When MnFePtPd5 (space group Pmmm) is calculated with MACE-MPA-0 (machine-learned potential) (remark: without LO-TO splitting), the highest-frequency Γ mode without LO–TO splitting is 206 cm^-1.

We ran MACE-MPA-0 (machine-learned potential) on tetragonal NaScNb2O6 (space group P4/mmm, no. 123) (remark: without LO-TO splitting) and found that its highest-frequency Γ mode without LO–TO splitting is 706 cm^-1.

When GeSi2O6 (space group C2) (+3% uniaxial strain along [100], other dimensions held) is calculated with rigid-ion Morse (force field) (remark: without LO-TO splitting), the highest-frequency Γ mode without LO–TO splitting is 1047 cm^-1.

When orthorhombic CdSnZn2O4 (space group Imm2, no. 44) is calculated with MACE-MPA-0+D3(BJ) (machine-learned potential) (remark: without LO-TO splitting), the highest-frequency Γ mode without LO–TO splitting is 526 cm^-1.

When Cd3Sn3SSe5 (space group P3m1) is calculated with PBE (remark: without LO-TO splitting), the highest-frequency Γ mode without LO–TO splitting is 209 cm^-1.

We ran PET-MAD-S 1.6 (machine-learned potential) on tetragonal ordered Mg0.5Cd0.25Zn0.25O (space group P4/mmm, no. 123) (at 12 GPa) (remark: without LO-TO splitting) and found that its highest-frequency Γ mode without LO–TO splitting is 644 cm^-1.

When hexagonal Be (space group P6_3/mmc, no. 194) is calculated with r²SCAN (remark: without LO-TO splitting), the highest-frequency Γ mode without LO–TO splitting is 722 cm^-1.

When TiSe2O6 (space group P21/c) (+3% biaxial strain in the (100) plane) is calculated with SevenNet-0 (machine-learned potential) (remark: without LO-TO splitting), the highest-frequency Γ mode without LO–TO splitting is 848 cm^-1.

When Heusler MgNi2In is calculated with PBE (remark: without LO-TO splitting), the highest-frequency Γ mode without LO–TO splitting is 272 cm^-1.

We ran GFN1-xTB (tight binding) on trigonal WSi3C4 (space group P3m1, no. 156) (remark: without LO-TO splitting) and found that its highest-frequency Γ mode without LO–TO splitting is 755 cm^-1.

When trigonal ordered Cd0.25Zn0.75S0.75Se0.25 (space group P3m1, no. 156) is calculated with PET-OMat-S (machine-learned potential) (remark: without LO-TO splitting), the highest-frequency Γ mode without LO–TO splitting is 324 cm^-1.

We ran PET-MAD-S 1.6 (machine-learned potential) on hexagonal La2VMoN4 (space group P-6m2, no. 187) (remark: without LO-TO splitting) and found that its highest-frequency Γ mode without LO–TO splitting is 708 cm^-1.

When MoSSe (P3m1) is measured, the highest zone-centre phonon is 442 cm⁻¹ (film, 1 layer, 10 K, Raman). When bulk Janus 3R-MoSSe is calculated with optB88-vdW (remark: without LO-TO splitting), the highest-frequency Γ mode without LO–TO splitting is 425 cm^-1.

When orthorhombic Zn3SSeTe (space group Imm2, no. 44) is calculated with PET-OMat-S (machine-learned potential) (remark: without LO-TO splitting), the highest-frequency Γ mode without LO–TO splitting is 266 cm^-1.

When AuTlTe2 (space group I-4m2) is calculated with PBEsol+D4 (remark: without LO-TO splitting), the highest-frequency Γ mode without LO–TO splitting is 144 cm^-1.

When tetragonal ordered Sc0.5In0.25Al0.25N (space group I-4m2, no. 119) (+1.6% biaxial strain in the (100) plane) is calculated with PBEsol (remark: without LO-TO splitting), the highest-frequency Γ mode without LO–TO splitting is 580 cm^-1.

We ran SevenNet-l3i5 (machine-learned potential) on CsTeSeO6 (space group Imma) (remark: without LO-TO splitting) and found that its highest-frequency Γ mode without LO–TO splitting is 538 cm^-1.

We ran SevenNet-l3i5 (machine-learned potential) on tetragonal Pb2TiTaO6 (space group P4/mmm, no. 123) (remark: without LO-TO splitting) and found that its highest-frequency Γ mode without LO–TO splitting is 605 cm^-1.

Experimentally, unstrained BaSe (Fm-3m) has a highest zone-centre phonon of 100 cm⁻¹ (infrared reflection TO mode). We ran PBEsol on rock-salt BaSe (+2.4% uniaxial strain along [111]) (remark: without LO-TO splitting) and found that its highest-frequency Γ mode without LO–TO splitting is 106 cm^-1.

When BN (hexagonal, AA' stacking, P63/mmc) is measured, the highest zone-centre phonon is 1367 cm⁻¹ (infrared spectroscopy). When w-BN is calculated with PET-OMat-S (machine-learned potential) (remark: without LO-TO splitting), the highest-frequency Γ mode without LO–TO splitting is 1109 cm^-1.

Experimentally, unstrained GeTe (rhombohedral ferroelectric, R3m) has a highest zone-centre phonon of 127 cm⁻¹ (Raman scattering). When alpha-GeTe (+0.75% biaxial strain in the (0001) plane) is calculated with PET-OMat-S (machine-learned potential) (remark: without LO-TO splitting), the highest-frequency Γ mode without LO–TO splitting is 144 cm^-1.

We ran PET-MAD-S 1.6 (machine-learned potential) on trigonal ScGaAlN3 (space group P3m1, no. 156) (remark: without LO-TO splitting) and found that its highest-frequency Γ mode without LO–TO splitting is 741 cm^-1.

When trigonal AsGa3N4 (space group P3m1, no. 156) (on the lattice of InGa3N4) is calculated with PBEsol (remark: without LO-TO splitting), the highest-frequency Γ mode without LO–TO splitting is 640 cm^-1.

We ran Tersoff (force field) on GeSi11 (space group Pmm2) (+3% uniaxial strain along [010], other dimensions held) (remark: without LO-TO splitting) and found that its highest-frequency Γ mode without LO–TO splitting is 516 cm^-1.